Simulation summary

Li<sub>2</sub>TaNbO<sub>6</sub> (space group No. 148) was studied in MACE-MPA-0 (machine-learned potential), where its formation energy from the elements equals -2.74 eV/atom.
Within DFT (PBE), ZrNbSiN (space group No. 160) is found to have a formation energy from the elements of -0.86 eV/atom.
Within r2SCAN meta-GGA, Ga<sub>2</sub>TeS (space group No. 166) is found to have a formation energy from the elements of -0.26 eV/atom.
In the lab, CuAl2O4 (Fd-3m) shows a formation enthalpy of -1823 kJ/mol (298 K). CuAl<sub>2</sub>O<sub>4</sub> spinel was studied in r2SCAN meta-GGA, where its formation energy from the elements equals -2.56 eV/atom.
W<sub>2</sub>MoC<sub>3</sub>Si<sub>3</sub> (space group No. 107) was studied in DFT (PBEsol), where its formation energy from the elements equals 0.29 eV/atom.
Within DFT (PBE), In<sub>2</sub>Sb<sub>2</sub>S<sub>3</sub>Te<sub>3</sub> (space group No. 8) (remark: doubtful: it includes the strain energy of another functional's geometry) is found to have a formation energy from the elements of -0.22 eV/atom.
Within r2SCAN meta-GGA, RuMnO<sub>4</sub> (space group No. 47) (remark: doubtful: it includes the strain energy of another functional's geometry) is found to have a formation energy from the elements of -1.58 eV/atom.
Nb<sub>2</sub>MoN<sub>3</sub> (space group No. 187) was studied in DFT (PBE) (remark: doubtful: it includes the strain energy of another functional's geometry), where its formation energy from the elements equals -0.79 eV/atom.
When Ta2O5 (phase not stated) is measured, the formation enthalpy is -486 kcal/mol, or -3.011 eV/atom (298 K). Ta2O5 (space group I4/mmm) was studied in MACE-MPA-0 (machine-learned potential), where its formation energy from the elements equals -2.91 eV/atom.
Within DFT (PBEsol), Na2TaNbO6 (space group R3) is found to have a formation energy from the elements of -2.60 eV/atom.
A sheet of TaWSe4 was studied in DFT (PBEsol), where its formation energy from the elements equals -0.68 eV/atom.
When TcO2 (P21/c) is measured, the formation enthalpy is -433.3 kJ/mol (298 K). Within MACE-MPA-0 (machine-learned potential), TcO<sub>2</sub> (space group No. 136) is found to have a formation energy from the elements of -1.56 eV/atom.
Within LAK, Ta<sub>3</sub>V<sub>3</sub>N<sub>4</sub> (space group No. 99) (remark: doubtful: it includes the strain energy of another functional's geometry) is found to have a formation energy from the elements of -0.98 eV/atom.
Within DFT-LDA, NbW3Se8 (space group Pmm2) (remark: doubtful: it includes the strain energy of another functional's geometry) is found to have a formation energy from the elements of -0.67 eV/atom.
Within r2SCAN meta-GGA, Hf<sub>8</sub>C<sub>3</sub>N<sub>3</sub> (space group No. 8) (ordered Cm structure with 67% unlike-atom pairs) is found to have a formation energy from the elements of -1.37 eV/atom.
Within DFT (PBEsol), HfZrMo<sub>4</sub>N<sub>6</sub> (space group No. 12) is found to have a formation energy from the elements of -0.86 eV/atom.
Within DFT (PBE), CdPt<sub>2</sub> (space group No. 227) is found to have a formation energy from the elements of -0.17 eV/atom.
Eu<sub>3</sub>Ag<sub>8</sub>Sn<sub>3</sub> (space group No. 58) was studied in PBE+U, where its formation energy from the elements equals -0.32 eV/atom.
FeCoPt<sub>2</sub> (space group No. 216) was studied in PET-OMat-S (machine-learned potential), where its formation energy from the elements equals 0.03 eV/atom.
Measurements on TiSi2 (Fddd) find a formation enthalpy of -170 kJ/mol (give or take 0.029, by high-temperature calorimetry). Within vdW-DF, C49 TiSi2 (space group Cmcm) is found to have a formation energy from the elements of -0.38 eV/atom.
In experiments on Si3N4 (P31c), the formation enthalpy is -828.9 kJ/mol (α). alpha-Si<sub>3</sub>N<sub>4</sub> (space group No. 159) was studied in PET-OMat-S (machine-learned potential), where its formation energy from the elements equals -1.17 eV/atom.
Ga<sub>7</sub>As<sub>6</sub>Sb (space group No. 119) was studied in PET-OMAD-S (machine-learned potential), where its formation energy from the elements equals -0.27 eV/atom.
CuInSiO<sub>4</sub> (space group No. 24) was studied in MACE-MPA-0 (machine-learned potential) (remark: doubtful: it relaxed to a cell whose proportions differ from the given one's by over 8%), where its formation energy from the elements equals -1.83 eV/atom.
In experiments on BaO (Fm-3m), the formation enthalpy is -2.893 eV/atom (298 K). BaO (space group No. 194) was studied in DFT (PBE), where its formation energy from the elements equals -2.55 eV/atom.